Computed values

We ran TPSS on a neutral Cl vacancy defect (Vac_Cl) in Cl6 Li2 Te1 [P-31m] (supercell of 27 atoms) and found that its computed widest gap near the Fermi level is 1.129 eV and its computed gap between filled and empty levels is 0.666 eV. We ran HSE06 hybrid DFT on Si at the Bi position (Si_Bi) (site 2 of 2) in Bi2 O6 Pd1 Sr1 [R3] (1 in every 8 substituted) and found that its computed widest gap near the Fermi level is 1.154 eV, its computed gap between filled and empty levels is 0.233 eV, its net spin moment of the cell is 1 μB and its largest spin moment on one atom is 0.230 μB. We ran r2SCAN meta-GGA on Zr at the Ti position (Zr_Ti) in Ba1 S4 Ti1 [C2/c] (1 in every 8 substituted) and found that its computed widest gap near the Fermi level is 1.637 eV and its computed gap between filled and empty levels is 1.637 eV. When Tl at the In position (Tl_In) in Cr1 In1 O6 Sr3 [R-3c] (1 in every 4 substituted) is calculated with r²SCAN+rVV10 (remark: not the ground state), the computed widest gap near the Fermi level is 1.355 eV and the computed gap between filled and empty levels is 1.355 eV. When Ag2 Al1 Sb1 Te4 [I-4] is calculated with DFT-LDA, the computed widest gap near the Fermi level is 0.706 eV and the computed gap between filled and empty levels is 0.706 eV. We ran r2SCAN meta-GGA on a neutral As vacancy defect (Vac_As) (next to 2 Al and 2 In) in Al3 As3 In1 Sb1 [C2] (supercell of 48 atoms) and found that its computed widest gap near the Fermi level is 0.315 eV and its computed gap between filled and empty levels is 0.000 eV. We ran vdW-DF2 on Rb3KAu2Sb2 [Pm] and found that its computed widest gap near the Fermi level is 1.031 eV and its computed gap between filled and empty levels is 1.031 eV. When Mg1 S1 Se5 Zn5 [Pm] is calculated with N12-SX, the computed widest gap near the Fermi level is 2.794 eV and the computed gap between filled and empty levels is 2.794 eV. In the lab, undoped CsBiS2 (β, CsSbS2 type, P21/c) shows a band gap of 1.43 eV. We ran DD-PBE0 on a neutral S vacancy defect (Vac_S) (6-fold site) in beta-CsBiS2 (supercell of 32 atoms) and found that its computed widest gap near the Fermi level is 1.806 eV and its computed gap between filled and empty levels is 1.806 eV. We ran HSE06 hybrid DFT on Cd3 S2 Se1 [R3] and found that its computed widest gap near the Fermi level is 1.913 eV and its computed gap between filled and empty levels is 1.913 eV. As measured, SiC (R3m) has a band gap of 3.0 eV (15R, indirect). When 15R-SiC is calculated with RS-DDH, the computed widest gap near the Fermi level is 2.983 eV and the computed gap between filled and empty levels is 2.983 eV. We ran r2SCAN meta-GGA on rutile-like CoC4N6 and found that its computed widest gap near the Fermi level is 1.469 eV and its computed gap between filled and empty levels is 1.469 eV. Measurements on undoped Ge1 Hg1 Se4 Sr1 (Ama2) find a band gap of 2.42 eV (powder). We ran HSE06 hybrid DFT on Cl at the Se position (Cl_Se) (site 1 of 3) in Ge1 Hg1 Se4 Sr1 [Ama2] (1 in every 16 substituted) and found that its computed widest gap near the Fermi level is 1.494 eV and its computed gap between filled and empty levels is 0.000 eV. When neutral interstitial Se (Se_i) in As1 In3 Se4 Zn1 [P1] (supercell of 36 atoms) is calculated with HSE06 hybrid DFT, the computed widest gap near the Fermi level is 1.404 eV and the computed gap between filled and empty levels is 1.404 eV. When N at the As position (N_As) in Al3 As1 P1 Sb1 [C222] (x_N = 8.33%) is calculated with r2SCAN meta-GGA, the computed widest gap near the Fermi level is 1.120 eV and the computed gap between filled and empty levels is 1.120 eV. When the neutral Li interstitial (Li_i) in Engel's salt (KMgH9C2O10) (supercell of 46 atoms) is calculated with DD-RSH-CAM (remark: doubtful), the computed widest gap near the Fermi level is 5.418 eV. When a neutral I vacancy (site 1 of 3) in Na4LiI5 [Immm] (50-atom cell) is calculated with HSE06 hybrid DFT, the computed widest gap near the Fermi level is 3.378 eV, the computed gap between filled and empty levels is 0.765 eV, the net spin moment of the cell is 1 μB and the largest spin moment on one atom is 0.012 μB. We ran HSE06 hybrid DFT on Al at the Hg position (Al_Hg) in Be1 Hg1 S2 [R3m] (1 in every 13 substituted) and found that its computed widest gap near the Fermi level is 1.831 eV and its computed gap between filled and empty levels is 0.000 eV. We ran optB88-vdW+U on Pt substituting for Mn in MgMn2O4 [Fddd] (1 in 8) and found that its computed widest gap near the Fermi level is 0.480 eV and its computed gap between filled and empty levels is 0.480 eV. We ran r2SCAN meta-GGA on a neutral Ga-on-Al antisite (Ga_Al) (next to 3 P and 1 Sb) in Al2 Ga3 P2 Sb3 [Cm] (supercell of 30 atoms) and found that its computed widest gap near the Fermi level is 0.801 eV and its computed gap between filled and empty levels is 0.801 eV. We ran HSE06 hybrid DFT on Se at the O position (Se_O) in gamma-Ni2SiO4 (1 in every 16 substituted) and found that its computed widest gap near the Fermi level is 2.517 eV, its computed gap between filled and empty levels is 2.517 eV, its net spin moment of the cell is 16 μB and its largest spin moment on one atom is 1.761 μB. When a neutral vanadium vacancy defect (Va_V) (7-fold site) in O7 V3 [Pmmn] (supercell of 40 atoms) is calculated with HSE06+D3(BJ) (remark: doubtful), the computed widest gap near the Fermi level is 1.186 eV. When Ag2 Al2 S1 Te3 [C2] is calculated with HSE06 hybrid DFT, the computed widest gap near the Fermi level is 2.179 eV and the computed gap between filled and empty levels is 2.179 eV. When Rh at the Sc position (Rh_Sc) in thortveitite (Sc2Si2O7) [C2/m] (1 in every 8 substituted) is calculated with DD-r²SCANH, the computed widest gap near the Fermi level is 5.974 eV and the computed gap between filled and empty levels is 5.974 eV. Experimentally, O2 Si1 (phase not stated) has a band gap of 9.0 eV (300 K). We ran DFT (PBEsol) on O2 Si1 [C2/m] and found that its computed widest gap near the Fermi level is 5.593 eV and its computed gap between filled and empty levels is 5.593 eV. As measured, Sr3V2O8 (R-3m) has an optical gap of 3.75 eV (powder, diffuse reflectance edge). We ran TM on Sr3V2O8 [R-3m] and found that its computed widest gap near the Fermi level is 3.854 eV and its computed gap between filled and empty levels is 3.854 eV. When Mg1 Pb1 S3 Sn1 [P3m1] is calculated with HSE06 hybrid DFT, the computed widest gap near the Fermi level is 0.579 eV and the computed gap between filled and empty levels is 0.579 eV. We ran HSE06 hybrid DFT on a neutral Cd-on-Hg antisite (site 2 of 3) in Cd2Hg3STe4 [Cm] (30-atom cell) and found that its computed widest gap near the Fermi level is 0.320 eV and its computed gap between filled and empty levels is 0.320 eV. When Be1 P4 Si2 Zn1 [I-4] is calculated with r2SCAN meta-GGA, the computed widest gap near the Fermi level is 1.580 eV and the computed gap between filled and empty levels is 1.580 eV. We ran r2SCAN meta-GGA on neutral interstitial Zn (Zn_i) in Cd3 Se2 Te2 Zn1 [Amm2] (supercell of 32 atoms) and found that its computed widest gap near the Fermi level is 0.610 eV and its computed gap between filled and empty levels is 0.610 eV. When O substituting for F in BaPbF6 [R-3m] (4.17% O) is calculated with DFT (PBEsol) (remark: doubtful), the computed widest gap near the Fermi level is 1.357 eV. Experimentally, GaTe0.5Se0.5 (alloy, monoclinic, C2/m) has a band gap of 1.8 eV (nanostructure, photoluminescence). When Ga2TeSe [P-1] is calculated with HSE06+D3(BJ), the computed widest gap near the Fermi level is 0.986 eV and the computed gap between filled and empty levels is 0.986 eV.